GeSn3S5Te3 (space group P3m1, trigonal), in the ZrSn3S5Te3 lattice / HSE06+D3(BJ) / density of states within about 0.4 eV of the Fermi level 0.200 states/eV per atom
Ce2HfO6 (space group P-3m1, trigonal), uniaxial strain ε = -3% along [0001] / DFT-PBEsol / hole mass (harmonic mean over directions) 1.700 m_e / energy relative to the unstrained cell 6.757 meV/atom / uniaxial stress, positive in tension -5.744 GPa
SrCuGa (space group P6_3/mmc, hexagonal) / HSEsol / calculated band gap 0.00 eV
V2Al (space group Cmcm, orthorhombic) / HSEsol / volume 13.4 Å³ per atom
Cd2HgZn2Te5 (space group R3m), R3m order with 30% unlike pairs / PET-OMat-S (machine-learned potential) / energy of formation -0.39 eV per atom
PbCdF4 (space group P4/mmm) / LAK / calculated band gap 3.68 eV
TiFe2Ga (space group Fm-3m) / DFT-PBEsol / volume 11.9 Å³ per atom [measured: volume 12.54 Å³/atom (diffraction)]
Ag3SO3F3 (space group R3, rhombohedral) / AM05 / volume 16.1 Å³ per atom
Ca2Pt2Pd2P3 (space group I-4m2) / DFT-PBEsol / volume 17.5 Å³ per atom
Cs2SH2Br4 (space group I4/mmm, tetragonal) / PET-MAD-S 1.6 (machine-learned potential) (remark: without LO-TO splitting) / top optical phonon 1550 cm⁻¹
Fr2PtF5 (space group P4/mmm) / PET-MAD-S 1.6 (machine-learned potential) / elastic constant C44 13.57 GPa / Poisson's ratio (Hill average) 0.275 / longitudinal speed of sound in a polycrystal 2.740 km/s / transverse speed of sound in a polycrystal 1.526 km/s / elastic Debye temperature 179.2 K
BaYCu2Si2 (space group P-3m1), on the lattice of BaYCu2Ge2 / DFT-r2SCAN / density of states within about 0.2 eV of the Fermi level 0.439 states/eV per atom
Rb2CaBr2I2 (space group I4/mmm, tetragonal), in the Rb2CaCl2I2 lattice / DD-r2SCANH / calculated band gap 6.57 eV
Ti5Se4 (space group I4/m, tetragonal) / CHGNet 0.3.0 (machine-learned potential) / volume 18.4 Å³ per atom
Y3CuS6 (space group P-1, triclinic) / DFT-PBEsol / energy of formation -1.57 eV per atom
Hf2FePdP2 (space group P-4m2) / DFT-PBEsol / energy of formation -0.86 eV per atom
NaPuCO5 (space group P6_3/mmc, hexagonal), +3.6% biaxial strain in (11-20), no Poisson relaxation / DFT-r2SCAN (remark: doubtful) / mean electron mass 5.53 electron masses
Ga2F3 (space group C2/m, monoclinic), at p = 4 GPa / DFT-HSE06 / lattice constant a 13.98 Å / lattice constant b 3.958 Å / lattice constant c 5.126 Å / density 4.756 g/cm³ / mean distance to the nearest neighbour 2.022 Å / shortest distance from F to its first shell of neighbours 1.925 Å
Ge2Hg2STe3 (space group P4/mmm, tetragonal) / SevenNet-0 (machine-learned potential) / lowest optical phonon at the zone centre (negative if imaginary) -90.52 cm⁻¹
Co5AlCu (space group I4mm, tetragonal), -0.8% (001) biaxial strain / DFT-PBEsol / volume 10.8 Å³ per atom
V6AgAu (space group Pm-3) / PET-MAD-S 1.6 (machine-learned potential) / volume 14.3 Å³ per atom
PbMgYTaO6 (space group F-43m) / DFT-r2SCAN (remark: doubtful) / hole mass (harmonic mean over directions) 1.338 m_e
NbRe3S4Se4 (space group P-6m2, hexagonal) / HSE06+D3(BJ) / density of states within about 0.4 eV of the Fermi level 0.443 states/eV per atom
NbVB2 (space group P21/m), P21/m order with 40% unlike pairs / DFT-PBEsol / volume 10.1 Å³ per atom